Computed values

NaGeP [R3m] / PET-OMAD-S (machine-learned potential) / bulk modulus 39 GPa
LaAuGe2 [R-3m] / r2SCAN+rVV10 / formation energy -0.61 eV/atom
Cd4S3O [P-43m] / r2SCAN+rVV10 / CBM effective mass 0.11 mₑ
TaCoGe [P4/nmm], +1.5% strain applied along the [001] axis / r2SCAN+SOC / mean atomic volume 14.0 Å³ per atom
LaCo2BGe [I4mm] / PBEsol / mean atomic volume 14.8 Å³ per atom
Ni6InSb [P-6m2] / r2SCAN / e-ph resistivity at 300 K (I ∥ ab) 19.81 uOhm cm / phonon resistivity ρ_ph parallel to c at T = 300 K 9.434 uOhm cm / total EPC strength λ 0.184 / electron MFP at 300 K 10.22 nm
BaCuP [P-6m2] / LDA / computed VBM–CBM gap 0.00 eV
ZnCd3Zr4Bi4 [I4mm] / PBEsol / bulk modulus 72 GPa
AgAu5Ga2 [I4/mmm] / HSE06 (remark: doubtful: it relaxed to a cell whose proportions differ from the given one's by over 8%) / DOS within ~0.2 eV of E_F 0.283 states/eV per atom
HgSnAsSb [I212121] / r2SCAN / DOS within ~0.2 eV of E_F 0.051 states/eV per atom
FrOsF6 [R-3m] / MN15-L (remark: doubtful) / hole conductivity effective mass (directional harmonic mean) 7.307 mₑ
Nb3Au2 [I4/mmm], biaxial ε_∥ = -1.2%, (001) plane / PBEsol / mean atomic volume 17.1 Å³ per atom [experimental value: unstrained Nb3Au2 (I4/mmm): volume = 17.34 Å³/atom (diffraction)]